Computed values

LDA predicts that boron trioxide-I (remark: doubtful) has a hole mass (harmonic mean over directions) of 3.430 m_e.

r2SCAN gives the Cu-In-Sn compound Cu4In3Sn3 (space group P3m1, no. 156) a lattice constant a of 4.293 Å, a lattice constant c of 12.61 Å, a density of 7.879 g/cm³ and a mean distance to the nearest neighbour of 2.616 Å.

PBEsol gives the zirconium vanadium sulfide ZrV2S4 (space group Cm, no. 8) a formation energy of -1.2 eV/atom.

MACE-MPA-0 (machine-learned potential) predicts that Ca2RuO4 (dicalcium ruthenate) (space group Cmce, no. 64) (at 12 gigapascals) has a volume of 12 Å³/atom. In the lab, Ca2RuO4 (Pbca) at ambient pressure shows a volume of 12.69 Å³/atom (diffraction).